GaAl$_2$N$_3$ (Imm2), uniaxial ε_[001] = +1.5%, ε$_⊥$ = 0
functional: DFT-LDA
computed direct gap E$_g$,dir: 3.230 eV
experiment: GaAl2N3 (alloy, P63mc): band gap = 4.87 eV (film, optical transmittance and reflectance)

AgAlS$_2$ (R$\bar{3}$m)
functional: HSE06 hybrid DFT
computed direct gap E$_g$,dir: 3.205 eV
experiment: AgAlS2 (I-42d): band gap = 3.13 eV (single crystal, room-temperature gap)

Mg5CdO6 (P2/m), on the lattice of Mg5ZnO6
functional: HSE06 hybrid DFT
computed direct gap E$_g$,dir: 5.161 eV

Fr$_2$LuAgBr$_6$ (Fm$\bar{3}$m), uniaxial ε_[110] = +1.5%, ε$_⊥$ = 0
functional: r²SCAN+D3(BJ)-ATM
computed direct gap E$_g$,dir: 4.036 eV

GaAl$_5$N$_6$ (P31m)
functional: DD-RSH-CAM
computed direct gap E$_g$,dir: 5.887 eV

Ba2Ga2TaNbO10 (P-1)
functional: DD-r²SCANH+SOC
computed direct gap E$_g$,dir: 5.761 eV

CsKS (P4/nmm)
functional: DSH
computed direct gap E$_g$,dir: 4.389 eV

BeS (P4$_2$/mnm), uniaxial ε_[001] = +1%, ε$_⊥$ = 0
functional: DD-r²SCANH
computed direct gap E$_g$,dir: 5.600 eV

Zn$_2$HgSbI$_3$ (Pm)
functional: r²SCAN0
computed direct gap E$_g$,dir: 2.122 eV

CsTlBa2Br6 (R3)
functional: SOGGA11-X
computed direct gap E$_g$,dir: 6.710 eV

TiIrP (F$\bar{4}$3m)
functional: SCAN
computed direct gap E$_g$,dir: 1.527 eV

ordered In$_{0.75}$Al$_{0.25}$N (P$\bar{4}$3m), ε$_{biax}$ = +1% in the (001) plane
functional: HSE06 hybrid DFT
computed direct gap E$_g$,dir: 1.483 eV

Be$_3$CdTe$_4$ (P$\bar{4}$3m), in the Be$_3$ZnTe$_4$ lattice
functional: HSE06 hybrid DFT
computed direct gap E$_g$,dir: 2.529 eV

fluorite CaF$_2$, uniaxial [110] strain of -1%
functional: HSE06 hybrid DFT
computed direct gap E$_g$,dir: 9.724 eV
experiment: unstrained CaF2 (Fm-3m): smallest direct gap = 12.1 eV (far-UV reflectance)

Na$_2$ZrBr$_6$ (Fm$\bar{3}$m)
functional: HSE06 hybrid DFT
computed direct gap E$_g$,dir: 3.623 eV

B$_2$PAs (Pmc2$_1$), ε$_{biax}$ = +2.4% in the (001) plane
functional: MN12-SX
computed direct gap E$_g$,dir: 1.580 eV